We ran DFT-r2SCAN on L12 ScIr3 (Pm-3m) and found that its average volume per atom is 15.0 A^3/atom.
We ran r²SCAN+rVV10 on a disordered solid solution of Mg0.25Cd0.75GeAs2 (I-42d) and found that its average volume per atom is 24.8 A^3/atom.
Experimentally, PbS (Fm-3m) has a volume of 25.91 Å³/atom (150 K, diffraction). When galena (PbS) (Fm-3m) is calculated with r²SCAN+rVV10, the average volume per atom is 26.2 A^3/atom.
We ran DFT-r2SCAN on a disordered solid solution of AgIn0.5Ga0.5O2 (R-3m) and found that its average volume per atom is 13.3 A^3/atom.
When triclinic Ba4Ti11O26 (P1) is calculated with DFT-r2SCAN, the average volume per atom is 13.1 A^3/atom.
We ran DFT-r2SCAN on weberite-type La3TaO7 and found that its average volume per atom is 15.0 A^3/atom.
As measured, ZnTe (P63mc) has a volume of 27.59 Å³/atom (diffraction). We ran r²SCAN+rVV10 on hexagonal zinc telluride (P63mc) and found that its average volume per atom is 28.1 A^3/atom.
We ran DFT-r2SCAN on tetragonal Na2SrCd2 (I4/mmm) and found that its average volume per atom is 31.9 A^3/atom.